DFT results

[PET-OMAD-S (machine-learned potential)] PbSiGe2 (R3m, no. 160): polycrystalline shear modulus in the Voigt-Reuss-Hill approximation = 19.63 GPa, polycrystalline Young's modulus (Hill) = 52.42 GPa, elastic tensor component C11 = 80.31 GPa, elastic tensor component C12 = 39.80 GPa, elastic tensor component C13 = 36.61 GPa, elastic tensor component C33 = 89.80 GPa
[DFT (r2SCAN)] Ag2InGaS4 (I-4): polycrystalline shear modulus in the Voigt-Reuss-Hill approximation = 17.28 GPa, polycrystalline Young's modulus (Hill) = 47.52 GPa, elastic tensor component C11 = 79.52 GPa, elastic tensor component C12 = 56.54 GPa, elastic tensor component C13 = 56.26 GPa
[SevenNet-0 (machine-learned potential)] ZrSiC2 (P3m1, no. 156): polycrystalline shear modulus in the Voigt-Reuss-Hill approximation = 60.21 GPa, polycrystalline Young's modulus (Hill) = 164.0 GPa, elastic tensor component C11 = 298.9 GPa, elastic tensor component C12 = 140.3 GPa, elastic tensor component C13 = 146.2 GPa, elastic tensor component C33 = 316.6 GPa
[DFT (LDA)] InGaN2 (P3m1): polycrystalline shear modulus in the Voigt-Reuss-Hill approximation = 74.52 GPa, polycrystalline Young's modulus (Hill) = 194.0 GPa, elastic tensor component C11 = 262.0 GPa, elastic tensor component C12 = 113.0 GPa, elastic tensor component C13 = 99.04 GPa
[MACE-MPA-0 (machine-learned potential)] HfMoCN (P3m1, no. 156): polycrystalline shear modulus in the Voigt-Reuss-Hill approximation = 94.56 GPa, polycrystalline Young's modulus (Hill) = 252.9 GPa, elastic tensor component C11 = 432.0 GPa, elastic tensor component C12 = 162.8 GPa, elastic tensor component C13 = 142.3 GPa, elastic tensor component C33 = 585.9 GPa
[DFT-PBE] zinc-blende Si0.5Ge0.5 (F-43m, no. 216): polycrystalline shear modulus in the Voigt-Reuss-Hill approximation = 55.99 GPa, polycrystalline Young's modulus (Hill) = 134.1 GPa, energy relative to the Imm2 phase = 9.04 meV/atom, Poisson's ratio νH in the Hill approximation = 0.198, Vickers hardness (empirical model) = 8.455 GPa
[SevenNet-0 (machine-learned potential)] Li2Ag4O3 (P-3m1): polycrystalline shear modulus in the Voigt-Reuss-Hill approximation = 15.37 GPa, polycrystalline Young's modulus (Hill) = 39.71 GPa, elastic tensor component C11 = 71.26 GPa, elastic tensor component C12 = 21.68 GPa, elastic tensor component C13 = 18.98 GPa, elastic tensor component C33 = 38.15 GPa
[DFT (r2SCAN)] caesium fluoride (F-43m, no. 216): polycrystalline shear modulus in the Voigt-Reuss-Hill approximation = 1.92 GPa, polycrystalline Young's modulus (Hill) = 5.53 GPa, relative energy (rocksalt phase = 0) = 95.69 meV/atom, Poisson's ratio νH in the Hill approximation = 0.444, longitudinal sound velocity vl (polycrystalline) = 2.312 km/s; vs experiment: CsF (Fm-3m): Poisson's ratio 0.318 (Voigt-Reuss-Hill average of Haussühl's measured elastic constants); CsF (NaCl structure, Fm-3m): shear modulus 9.61 GPa (polycrystal, 298 K, Voigt-Reuss-Hill average of single-crystal constants, from single-crystal elastic constants), Young's modulus 25.41 GPa (polycrystal, 298 K, Voigt-Reuss-Hill average of single-crystal constants, from single-crystal elastic constants)